Computed values

GGA-PBEsol predicts that monoclinic YSc6InN8 (C2/m, monoclinic) has a hole conductivity effective mass (directional harmonic mean) of 0.379 m₀. r²SCAN gives trigonal In4B2P3As3 (P3m1, trigonal) an average volume per atom of 22.3 Å³ per atom. PBEsol+SOC predicts that NiTa2O6 (P42/mnm) has a maximum site-projected spin moment of 1.542 Bohr magnetons and a largest magnitude of the atomic orbital moment μ_L of 0.150 Bohr magnetons. In the lab, it shows an ordered moment of 1.93 μB (for Ni, at 2 K, by neutron diffraction, on a powder). GGA-PBEsol gives rhombohedral Cs4RbCuSb2 (R-3m, rhombohedral) (under uniaxial strain of +1% in the [1-100] direction) an average electron effective mass of 0.20 m₀. PET-OMat-S (machine-learned potential) predicts that tetragonal NaAlTe2 (I-42d, tetragonal) (remark: doubtful: it relaxed to a cell whose proportions differ from the given one's by over 8%) has a lowest optical phonon frequency at Γ (imaginary shown as negative) of 36.33 cm⁻¹. GGA-PBEsol gives Nb2Se5 (C2/m) an average distance from the Se site to its first coordination shell of 2.503 Å. r²SCAN-L gives Ir3Ge4 (R-3m) (remark: doubtful: it includes the strain energy of another functional's geometry) a formation energy from the elements of -0.20 eV/atom. HSE06 gives Y2CuAgO4 (P-6m2) a calculated minimum direct band gap of 3.894 eV, a Hill-averaged shear modulus G_H of 35.66 GPa, a Young's modulus (Voigt–Reuss–Hill average) of 97.19 GPa, an elastic constant C11 of 186.5 GPa, an elastic constant C12 of 61.93 GPa and an elastic constant C13 of 79.07 GPa. GGA-PBEsol predicts that rhombohedral AuRhO2 (R-3m, rhombohedral) has a hole conductivity effective mass (directional harmonic mean) of 2.239 m₀, a Hill-averaged shear modulus G_H of 49.84 GPa, a Young's modulus (Voigt–Reuss–Hill average) of 137.7 GPa, an elastic constant C11 of 253.8 GPa, an elastic constant C12 of 126.0 GPa and an elastic constant C13 of 166.4 GPa. PBEsol+DMFT gives D022 NbPd3 (I4/mmm) (+1.5% biaxial strain in the (110) plane) a largest screened d-shell local moment in the paramagnetic phase of 0.171 Bohr magnetons, a highest instantaneous on-site magnetic moment of the d electrons of 1.778 Bohr magnetons and a mass enhancement factor of 1.156. r²SCAN+rVV10 predicts that Pb3As2O8 (C2/m) has an average electron effective mass of 0.84 m₀. LDA gives orthorhombic CsTlF2 (Amm2, orthorhombic) a hole conductivity effective mass (directional harmonic mean) of 0.718 m₀. SevenNet-l3i5 (machine-learned potential) gives tetragonal Hf5In2Sn (I4/mmm, tetragonal) (remark: without LO-TO splitting) a maximum zone-center phonon frequency (no LO-TO splitting) of 150 cm⁻¹. r²SCAN gives WIr2Co (Amm2) a N(E) within ~0.2 eV of E_F of 0.447 states/eV per atom, a spin polarization around the Fermi energy of 18.44 %, a Hill-averaged shear modulus G_H of 174.2 GPa, a Young's modulus (Voigt–Reuss–Hill average) of 443.4 GPa, a maximum site-projected spin moment of 1.494 Bohr magnetons and a Poisson's ratio from the Hill-averaged bulk and shear moduli of 0.272. GGA-PBEsol predicts that Zr3NbAl2C2 (P3m1) (on the lattice of Zr3NbIn2C2) has a B_0 of 107 GPa. OFR2 gives orthorhombic CoAsS (Pmn21, orthorhombic) a reflectance R at λ = 589 nm of 50.12 %, a refractive index n (λ = 589 nm) of 4.944, an imaginary part of the refractive index at 589 nm of 2.077, a refractive index n (λ = 193 nm) of 1.302 and an imaginary part of the refractive index at 193 nm of 1.878. GGA-PBEsol gives tetragonal Nb4Ru2NiAl9 (P4mm, tetragonal) a B_0 of 156 GPa. r²SCAN gives spinel ZnGa2O4 (+1.5% (001) biaxial strain) an average electron effective mass of 0.26 m₀. EAM (force field) gives TaWCo6 (I4mm) an elastic constant C44 of 113.2 GPa, a Poisson's ratio from the Hill-averaged bulk and shear moduli of 0.391, an isotropic aggregate V_P of 4.777 km/s, a transverse acoustic velocity v_T in polycrystalline form of 2.021 km/s and a θ_D from the mean sound velocity of 294.6 K. r²SCAN+D4 gives C4H9NO4Se (Pc) a formation energy from the elements of -0.61 eV/atom. HSE06 gives rhombohedral MnRu3Ge4 (R3, rhombohedral) a net magnetic moment μ of 0.59 μB/atom. optB86b-vdW predicts that rhombohedral Rh4CoSi2 (R-3m, rhombohedral) (parallel spin alignment) has an average volume per atom of 13.5 Å³ per atom. OFR2 predicts that monoclinic Ru2CuAl (P2/m, monoclinic) (remark: doubtful) has a mean Fermi speed of 2.889 10⁵ m/s. LDA gives trigonal TiNb3Se8 (P-3m1, trigonal) a formation energy from the elements of -0.95 eV/atom. HISS predicts that orthorhombic FePtNi14 (Amm2, orthorhombic) (-0.75% (100) biaxial strain) has a N(E) within ~0.4 eV of E_F of 0.216 states/eV per atom, a spin polarization around the Fermi energy of -2.68 % and a maximum site-projected spin moment of 3.367 Bohr magnetons. r²SCANh gives beta-MgMoO4 (under uniaxial strain of +1.5% in the [100] direction) a calculated E_gap of 5.09 eV. In the lab, unstrained MgMoO4 (C2/m) shows a band gap of 4.97 eV (single crystal, optical absorption edge). HSE06 gives orthorhombic TiIrO4 (Pmmm, orthorhombic) a N(E) within ~0.4 eV of E_F of 0.180 states/eV per atom. r²SCAN predicts that monoclinic Sr2MgPb3 (Cm, monoclinic) has a formation energy from the elements of -0.52 eV/atom. GGA-PBEsol gives monoclinic Mn6InGa3Al2 (Cm, monoclinic) a N(E) within ~0.4 eV of E_F of 0.558 states/eV per atom, a spin polarization around the Fermi energy of -35.36 % and a maximum site-projected spin moment of 2.501 Bohr magnetons. r²SCAN+rVV10 predicts that Mg2Cu3Si-type Mn2Co3Ge has a N(E) within ~0.4 eV of E_F of 0.576 states/eV per atom, a spin polarization around the Fermi energy of -45.33 % and a maximum site-projected spin moment of 3.898 Bohr magnetons. GGA-PBEsol gives orthorhombic Mn5Ru (Amm2, orthorhombic) a calculated E_gap of 0.00 eV. WC predicts that tetragonal Na5CuN2 (I4/mmm, tetragonal) has an average volume per atom of 23.0 Å³ per atom.